First-principles data

ε-Ag₃Sn; BEEF-vdW; density of states N(E) averaged over approximately E_F ± 0.4 eV: 0.270 states/eV per atom
cassiterite (SnO₂); PET-OMat-S (machine-learned potential); volume per atom: 12.6 Å³ per atom; vs experiment: volume = 11.92 Å³/atom (diffraction)
zirconium tantalum niobium nitride ZrTaNbN [P4mm], periodic 1/1 multilayer; LAK; density of states N(E) averaged over approximately E_F ± 0.4 eV: 0.690 states/eV per atom
hafnium zirconium titanium nitride Hf₂ZrTiN₂ [Pm], periodic 1/1 multilayer; SevenNet-l3i5 (machine-learned potential); arithmetic mean of the Voigt and Reuss shear moduli: 58.51 GPa; aggregate Young's modulus Y (VRH): 157.8 GPa; highest Γ-point phonon frequency of the simulation cell: 469.1 cm-1; Poisson's ratio from the Hill-averaged bulk and shear moduli: 0.348; longitudinal sound speed in the polycrystalline material: 5.114 km/s; polycrystalline transverse sound velocity: 2.469 km/s
FePd₂Cu intermetallic [P4/mmm]; MACE-MPA-0 (machine-learned potential); bulk elastic modulus: 159 GPa
MnSnNi6 [P4/mmm], 1 + 1 superlattice; PBEsol; formation energy from the elements: -0.14 eV/atom
aluminum selenide AlSe [Fm-3m]; rSCAN; volume per atom: 20.0 Å³ per atom
TaNbPd intermetallic [P4/mbm], periodic 1/1 multilayer; SCAN; density of states N(E) averaged over approximately E_F ± 0.4 eV: 0.843 states/eV per atom
CsRbMgCdSb₂ [Pm], periodic 2/2 multilayer; r²SCAN; ρ: 4.627 g/cm^3; mean nearest-neighbor separation: 3.211 Å; lattice constant a: 8.877 Å; lattice parameter b: 4.920 Å; c-axis length: 9.838 Å; β angle of the conventional unit cell: 90.02 °
ZnCdC₂N₄ [R-3m], periodic 1/1 multilayer; rVV10; volume per atom: 12.3 Å³ per atom
TaNbWAl intermetallic [P4mm], periodic 1/1 multilayer; LDA; density of states N(E) averaged over approximately E_F ± 0.4 eV: 0.668 states/eV per atom
Ba₂CPNI₂ [Cm]; DD-RSH-CAM; computed energy gap: 4.41 eV